Simulation summary

We ran DFT-PBEsol on InBSb2 (space group P3m1) (+1.6% biaxial strain in the (11-20) plane, other dimensions held) and found that its mean density of states in a window of roughly ±0.2 eV centred on EF is 0.272 states/eV per atom, its average Fermi velocity is 4.783 10⁵ m/s and its avg. in-plane stress (+ = tension) is 2.190 GPa.
When CoMo3 (space group Cmmm, No. 65) is calculated with SevenNet-l3i5 (machine-learned potential), the atomic volume is 14.7 Å3/atom.
We ran SevenNet-l3i5 (machine-learned potential) on CaAsO3 (space group Fm-3m) and found that its elastic modulus C11 is 262.4 GPa, its elastic modulus C12 is 101.7 GPa and its elastic modulus C44 is -210.8 GPa.
When CsLaMoO5 (space group P4/nmm, No. 129) (pressure: 3 GPa) is calculated with DFT-PBE (remark: doubtful), the directionally averaged hole effective mass (harmonic mean) is 2.686 m0.
When EuO6SrTi2 (space group P4/mmm, No. 123) is calculated with DFT-PBEsol (remark: doubtful), the mean density of states in a window of roughly ±0.2 eV centred on EF is 0.623 states/eV per atom and the spin polarization around the Fermi energy is 71.43 %.
When hcp Ir (pressure: 15 GPa) is calculated with DFT (LDA), the lowest zone-centre optic mode frequency (negative when imaginary) is 138.0 cm-1.
When InGaSbAs (space group R3m) is calculated with revPBE (remark: doubtful: it includes the strain energy of another functional's geometry), the formation energy from the elements is -0.21 eV/atom.
When Ge9SiSn2 (space group Cm, No. 8) is calculated with DFT-r2SCAN, the calculated energy gap is 0.00 eV.
When ordered Mg0.2Cd0.8S (space group I-4, No. 82) is calculated with DFT-r2SCAN, the effective mass of electrons is 0.19 m0.
When ordered Mg0.5Zn0.5O (space group Cm, No. 8) (under uniaxial strain of -1.5% in the [100] direction) is calculated with DFT-PBE, the unit cell dimension a is 11.69 Å, the b lattice parameter is 3.319 Å, the c-axis lattice parameter is 5.679 Å, the crystallographic density Dx is 4.140 g/cc, the mean nearest-neighbour (NN) spacing is 1.986 Å and the shortest O nearest-neighbour distance is 1.978 Å.
We ran DFT-PBEsol on CaMn4O8 (space group R-3m, No. 166) and found that its unit cell dimension a is 5.613 Å, its c-axis lattice parameter is 16.65 Å, its crystallographic density Dx is 4.254 g/cc and its mean nearest-neighbour (NN) spacing is 1.946 Å.
We ran DFT-PBEsol on Au2CuIn (space group Pmmm, No. 47) and found that its mean density of states in a window of roughly ±0.2 eV centred on EF is 0.293 states/eV per atom and its average Fermi velocity is 11.19 10⁵ m/s.
We ran MACE-MPA-0 (machine-learned potential) on HfO4Sn (space group P-4m2, No. 115) and found that its atomic volume is 11.5 Å3/atom.
When Al4CoNi2Rh (space group P4/mmm, No. 123) is calculated with DFT-PBEsol, the crystallographic density Dx is 6.679 g/cc and the mean nearest-neighbour (NN) spacing is 2.476 Å.
When a two-dimensional (2D) nanosheet of MoSe2 (biaxially strained in plane by +0.5%) is calculated with HSE06@PBE, the electron affinity (EA) is 3.56 eV.
We ran DFT (LDA) on ordered HfPtS0.5Se3.5 (space group P3m1, No. 156) (remark: doubtful: it includes the strain energy of another functional's geometry) and found that its formation energy from the elements is -0.89 eV/atom.
When Ir4GeSi (space group P-6m2) (at 2.5 GPa) is calculated with DFT-PBEsol, the atomic volume is 13.8 Å3/atom.
When Al5As3Sb2 (space group Imm2) (on the lattice of Ga5As3Sb2) is calculated with DFT-PBE, the mean nearest-neighbour (NN) spacing is 2.524 Å and the ⟨dNN⟩ (Al site, 4-fold coordination) is 2.573 Å.
When ordered Zr0.25Ti0.75Si (space group Cmc2_1, No. 36) is calculated with PET-OMat-S (machine-learned potential), the formation energy from the elements is -0.79 eV/atom.
When ordered Sn0.5Si1.5GeC (space group Cm, No. 8) is calculated with DFT-PBE, the mean density of states in a window of roughly ±0.2 eV centred on EF is 0.257 states/eV per atom.
When Hf2O8PbSi (space group I-4m2, No. 119) is calculated with MACE-MPA-0 (machine-learned potential), the atomic volume is 12.6 Å3/atom.
We ran SevenNet-l3i5 (machine-learned potential) on Ge3PbSn4 (space group P3m1, No. 156) and found that its formation energy from the elements is 0.07 eV/atom.
We ran SevenNet-0 (machine-learned potential) on As4CoMn (space group P2/m, No. 10) and found that its lowest zone-centre optic mode frequency (negative when imaginary) is 76.08 cm-1.
When Pt2CuAl5 (space group Pm) is calculated with DFT-PBEsol, the atomic volume is 14.6 Å3/atom.
In the lab, Ta (Im-3m) shows a volume of 18.01 Å³/atom (diffraction). We ran SevenNet-0 (machine-learned potential) on bcc Ta and found that its atomic volume is 18.3 Å3/atom.
When C2LaNb (space group P4/mmm, No. 123) (in the unit cell of ScNbC2) is calculated with DFT-r2SCAN, the lowest zone-centre optic mode frequency (negative when imaginary) is -443.9 cm-1.
We ran DFT (LDA) on MoP (space group P6_3/mmc, No. 194) (under biaxial strain of +2% in the (0001) plane) and found that its D(EF) is 0.407 states/eV per atom, its average Fermi velocity is 6.115 10⁵ m/s, its strain energy is 14.02 meV per atom and its avg. in-plane stress (+ = tension) is 7.478 GPa.
We ran PW91 on ordered Sc0.75In0.25N (space group P4/mmm, No. 123) (remark: without LO-TO splitting) and found that its top zone-centre optical mode is 603 cm-1.
When C8HfSi7 (space group Pm, No. 6) is calculated with DFT-r2SCAN, the formation energy from the elements is -0.25 eV/atom.
We ran PBE+D3 on AgHgAsS3 (space group Cc) and found that its effective mass of electrons is 0.54 m0.
We ran HSE06@PBE on a sheet of CaSnO2 (+0.8% biaxial strain in its plane) and found that its calculated direct gap Eg,dir is 2.728 eV.
When Pb3Si (space group P3m1, No. 156) is calculated with LAK, the mean density of states in a window of roughly ±0.2 eV centred on EF is 0.277 states/eV per atom.